First-principles data

When MoN (δ, hexagonal) is measured, the bulk modulus is 345 GPa. Within r2SCAN, orthorhombic molybdenum nitride (MoN) (Cmce) is found to have a bulk modulus B of 343 GPa.
Within r2SCAN, tetragonal BaB2S (P4/mmm) is found to have a bulk modulus B of 67 GPa.
Within r2SCAN, monoclinic niobium molybdenum oxide (Nb4MoO13) (Pm) is found to have a bulk modulus B of 149 GPa.
Within r2SCAN+rVV10, cubic praseodymium silver antimonide (Pr3Ag3Sb4) (I-43d) is found to have a bulk modulus B of 75 GPa.
orthorhombic RhGeO4 (Cmmm) was studied in r2SCAN, where its bulk modulus B equals 252 GPa.
Within r2SCAN, monoclinic intermetallic GdAg9Au17 (Cm) is found to have a bulk modulus B of 127 GPa.
Within PBEsol, HfIn (Cmcm) is found to have a bulk modulus B of 107 GPa.
Within r2SCAN+U+rVV10, Cr18Si5O33(CH3)5(BO3) (P3) is found to have a bulk modulus B of 39 GPa.
Experimentally, BaWO4 (I41/a) has a bulk modulus of 57 GPa (scheelite, powder x-ray diffraction under pressure). scheelite-type BaWO4 was studied in r2SCAN+rVV10, where its bulk modulus B equals 68 GPa.
Sc5Th2Zr3C2N8 (Cm) was studied in r2SCAN, where its bulk modulus B equals 179 GPa.
trigonal intermetallic Pd5Al4Sn2 (P-3m1) was studied in r2SCAN, where its bulk modulus B equals 125 GPa.
tetragonal intermetallic LuSc2WRu4 (P4/mmm) was studied in r2SCAN, where its bulk modulus B equals 176 GPa.
orthorhombic strontium hafnium oxide (Sr2HfO4) (Pbam) was studied in r2SCAN, where its bulk modulus B equals 122 GPa.
rhombohedral NiTh(BO3)2 (R-3) was studied in r2SCAN+U, where its bulk modulus B equals 153 GPa.
tetragonal CaThGeTe (P4/mmm) was studied in r2SCAN+rVV10, where its bulk modulus B equals 65 GPa.
ZrNb2Bi (P4/nmm) was studied in r2SCAN, where its bulk modulus B equals 60 GPa.
triclinic lithium aluminum vanadium sulfide (LiAl7V5S16) (P1) was studied in r2SCAN+rVV10, where its bulk modulus B equals 80 GPa.
tetragonal Mn17Ge3As4 (P4mm) was studied in r2SCAN, where its bulk modulus B equals 60 GPa.
Within r2SCAN+rVV10, monoclinic potassium lead gallium oxide (KPb5GaO12) (C2/m) is found to have a bulk modulus B of 75 GPa.
orthorhombic zinc aluminum tin arsenide (ZnAl3SnAs5) (C222) was studied in r2SCAN, where its bulk modulus B equals 69 GPa.
orthorhombic molybdenum cadmium arsenide (MoCd7As16) (I222) was studied in r2SCAN, where its bulk modulus B equals 44 GPa.
orthorhombic cesium cadmium sulfide (Cs2Cd3S4) (Ccce) was studied in r2SCAN+rVV10, where its bulk modulus B equals 28 GPa.
Within r2SCAN+rVV10, triclinic (H3O)2(N2O4)(NO3)2 (P-1) is found to have a bulk modulus B of 14 GPa.
As measured, TiO2 (rutile, P42/mnm) has a bulk modulus of 217.1 GPa (isotropic polycrystalline average). TiO2 (Fd-3m) was studied in r2SCAN, where its bulk modulus B equals 118 GPa.